1. ordered PtCd0.5Zn0.5 (space group P4/mmm, tetragonal): PBE calculated density 14.72 g cm⁻³, signed distance to the hull of all other phases (positive above) -8 meV per atom, atomisation energy per atom 3.68 eV per atom, density of states at the Fermi level 0.24 per eV per atom
2. BaPd2Si(100) surface (space group Pmmn, orthorhombic): r²SCAN surface energy γ 0.9 J m⁻²
3. H/SH-functionalized Ge(111) (H:SH = 2:1, ε = −1.5%): HSE06 ionisation potential I_p 4.80 eV, surface electron affinity 4.11 eV
4. layered perovskite Nb2O7Sr2 (space group Cmc2_1, orthorhombic): r²SCAN magnetic moment 0.0 μ_B/atom
5. CdCsScTe3 (space group Cmcm, orthorhombic): r²SCAN+rVV10 ΔE_f -1.2 eV per atom
6. Ge2SeS (space group P21/m): HSE06 computed VBM–CBM gap 1.5 eV; vs measured: Ge2SeS (alloy, Pnma): band gap = 1.38 eV (polarised absorption and photoreflectance)
7. Nb3Rh2Bi2 (space group I4/mmm), (001) surface: r²SCAN+rVV10 surface energy γ 0.2 J m⁻²
8. 3C-SiC:NV⁻ (side C, strain ε = (+2%, +2%, −2%)): PBE (216 sites) axial zero-field splitting (ZFS) constant D 708.1 MHz, transverse ZFS E 228 MHz, C-13 Fermi contact constant A_FC at C1 47.5 MHz
9. H3MgNa (space group R-3, rhombohedral): r²SCAN calculated density 1.41 g cm⁻³, signed distance to the hull of all other phases (positive above) 15 meV per atom, atomisation energy per atom 2.24 eV per atom
10. CsAlMo2O8 (space group P-3m1): r²SCAN magnetic moment 0.0 μ_B/atom
11. NaIr2B2 (space group I4/mmm): r²SCAN average volume per atom 16 A^3/atom
12. layer of MgZn2CdSe4 on +1%-strained Ga3InAs4, starting with the cation plane: r²SCAN (remark: positive if it keeps its carrier in the second material) valence-band discontinuity ΔE_V 1.36 eV, conduction-band discontinuity ΔE_C 0.0811 eV
13. α-ClNZr(001) surface: HSE06, with the vacuum from r²SCAN+rVV10 ionisation energy calculated with HSE06 7.21 eV, hybrid-functional (HSE06) electron affinity at the most stable facet 4.29 eV
14. CuPdZn2 (space group Fm-3m, cubic): r²SCAN ΔE_f -0.3 eV per atom
15. Hf2S4Se2Ti (space group R-3m, rhombohedral): r²SCAN calculated density 5.37 g cm⁻³, signed distance to the hull of all other phases (positive above) 5 meV per atom, atomisation energy per atom 5.44 eV per atom, density of states at the Fermi level 0.03 per eV per atom
16. ordered TcAlGe0.5Si0.5 (space group Pc, monoclinic): r²SCAN signed distance to the hull of all other phases (positive above) 37 meV per atom